| Crystal | Symmetry | Case | Theory | Remark | Result | measured |
|---|---|---|---|---|---|---|
| Sc<sub>5</sub>PtSb<sub>3</sub> | P6<sub>3</sub>/mcm | - | MACE-MPA-0 (machine-learned potential) | - | formation enthalpy -0.93 eV per atom | - |
| L12 TaIr<sub>3</sub> | Pm-3m | - | DFT (PBEsol) | - | electronic DOS in a window of about ±0.2 eV centered on the Fermi energy 0.361 states/eV per atom; average Fermi velocity 6.105 10⁵ m/s; Hill shear modulus 226.7 GPa; polycrystalline Young's modulus (Hill) 561.0 GPa; stiffness matrix element C11 579.5 GPa; stiffness matrix element C12 244.3 GPa | - |
| Na<sub>3</sub>Eu<sub>3</sub>GeAs<sub>4</sub> | P6<sub>3</sub>mc | - | PBE+U | - | a-axis length 9.706 Å; lattice constant c 7.518 Å | - |
| BaSO<sub>3</sub> (barium sulfite) | P2<sub>1</sub>/m | in the unit cell of PbSO<sub>3</sub> | DFT (PBEsol) | - | lowest zone-centre optic mode frequency (negative when imaginary) 71.43 1/cm; mean high-frequency relative permittivity 3.414; n<sub>avg</sub> (long-wavelength limit, mean over directions) 1.848 | - |
| AlB<sub>5</sub>N<sub>6</sub> | P-62m | - | rVV10 | - | calculated bandgap 3.77 eV | - |
| ScGaN2 | R-3m | - | GW (G0W0@PBE) | - | calculated smallest direct gap 4.052 eV | - |
| Nb<sub>2</sub>Cu | P4/mmm | - | DFT (PBEsol) | - | stiffness matrix element C13 139.7 GPa; stiffness matrix element C33 200.8 GPa; stiffness matrix element C44 31.58 GPa; Voigt-Reuss-Hill Poisson ratio ν<sub>VRH</sub> 0.397; polycrystalline longitudinal sound velocity 5.117 km/s; transverse wave speed c<sub>T</sub> in a polycrystalline solid 2.116 km/s | - |
| TiS (titanium monosulfide) | P6<sub>3</sub>/mmc | - | r2SCAN meta-GGA | - | electronic DOS in a window of about ±0.2 eV centered on the Fermi energy 0.524 states/eV per atom | - |
| BiSbTe<sub>3</sub> | - | 2D sheet | DFT (PBEsol) | - | electron affinity χ 4.41 eV | - |
| NbP (niobium phosphide) | I4<sub>1</sub>md | - | SevenNet-0 (machine-learned potential) | - | stiffness matrix element C44 62.34 GPa; Voigt-Reuss-Hill Poisson ratio ν<sub>VRH</sub> 0.330; polycrystalline longitudinal sound velocity 6.532 km/s; transverse wave speed c<sub>T</sub> in a polycrystalline solid 3.288 km/s; Debye temperature (elastic) 433.9 K | C44 = 109 GPa (tetragonal non-centrosymmetric, single crystal, 77 K, ultrasound pulse-echo) |
| CrFe<sub>3</sub>Si<sub>4</sub> | R3 | - | DFT (PBEsol) | - | atomic volume 11.0 Å^3/atom | - |
| CoCu | P-6m2 | - | EAM (force field) | without LO-TO splitting | top zone-centre optical mode 294 1/cm | - |
| SnGe4SeTe4 | R3m | -0.75% uniaxial strain along [0001] | DFT (PBEsol) | - | mean strain normal to the load axis 0.176 % | - |
| layered hexagonal scandium nitride | - | - | TPSS | - | calculated bandgap 0.50 eV | ScN (Fm-3m): band gap = 0.9 eV |
| Ba<sub>2</sub>TiPbO<sub>6</sub> | Amm2 | - | SevenNet-0 (machine-learned potential) | without LO-TO splitting | top zone-centre optical mode 644 1/cm | - |
| NaAgB2Se4 | I422 | - | PET-OMat-S (machine-learned potential) | - | formation enthalpy -0.22 eV per atom | - |